Computed values

## MoSSe3W (P21/m)
GFN1-xTB (tight binding) results
remark: doubtful: it relaxed to a cell whose proportions differ from the given one's by over 8%
direction-averaged hole mass m_h (harmonic mean): 0.914 m0

## HfN8Sn5 (R-3m)
AK13 results
remark: doubtful
direction-averaged hole mass m_h (harmonic mean): 1.417 m0

## Br5Li2Mn (Cm)
PBEsol results
remark: doubtful
direction-averaged hole mass m_h (harmonic mean): 1.808 m0

## Sc2S3 (Fddd), -1.2% biaxial strain in the (001) plane
PBEsol results
direction-averaged hole mass m_h (harmonic mean): 0.446 m0
energy difference ΔE with respect to the unstrained lattice: 2.424 meV atom⁻¹
average of the two in-plane principal stresses (tension taken as positive): -1.604 GPa

## Ba2Sr2Se3Te (I4/mmm), at 4 GPa
LDA results
direction-averaged hole mass m_h (harmonic mean): 0.354 m0

## MgN2Zr (I41/amd)
r2SCAN results
direction-averaged hole mass m_h (harmonic mean): 0.436 m0
G_H: 143.5 GPa
aggregate Young's modulus Y (VRH): 347.2 GPa
elastic stiffness coefficient c11: 414.4 GPa
elastic stiffness coefficient c12: 134.0 GPa

## BeFeSi (I4mm)
HLE17 results
remark: doubtful: the gap is so narrow that the bands may be inverted
direction-averaged hole mass m_h (harmonic mean): 0.307 m0

## BN4Sc3 (Imm2)
PBEsol results
direction-averaged hole mass m_h (harmonic mean): 0.689 m0

## Br4CrLi2 (C2/m), (010) plane strained biaxially by +1.6%, remaining dimensions unchanged
PBEsol results
direction-averaged hole mass m_h (harmonic mean): 3.699 m0
largest local magnetic moment (spin contribution): 3.394 μ_B
energy difference ΔE with respect to the unstrained lattice: 1.323 meV atom⁻¹
average of the two in-plane principal stresses (tension taken as positive): 0.679 GPa

## CuNbO3 (R-3)
EV93 results
remark: doubtful
direction-averaged hole mass m_h (harmonic mean): 4.750 m0

## Ge3Si6Sn (I-4m2)
MS1 results
direction-averaged hole mass m_h (harmonic mean): 0.201 m0

## BrCdCl2K (P4/mmm)
TASK results
remark: doubtful
direction-averaged hole mass m_h (harmonic mean): 0.591 m0

## Cu4SSb4Se3Te4 (Pm), (001)-plane biaxial strain: -3%
rev-vdW-DF2 results
direction-averaged hole mass m_h (harmonic mean): 0.433 m0
energy difference ΔE with respect to the unstrained lattice: 14.81 meV atom⁻¹
average of the two in-plane principal stresses (tension taken as positive): -3.143 GPa

## C3H6MoN2O6 (P21/m), pressure: 4.5 GPa
AK13 results
remark: doubtful
direction-averaged hole mass m_h (harmonic mean): 4.501 m0

## BiLaMg2O6 (R3)
LDA results
direction-averaged hole mass m_h (harmonic mean): 2.363 m0

## 2H-zinc sulfide, (11-20)-plane biaxial strain: +1.5%
PBEsol results
direction-averaged hole mass m_h (harmonic mean): 0.435 m0
energy difference ΔE with respect to the unstrained lattice: 3.341 meV atom⁻¹
average of the two in-plane principal stresses (tension taken as positive): 2.099 GPa
experiment: unstrained ZnS (P63mc): hole mass 0.49 m_e (in the basal plane, top)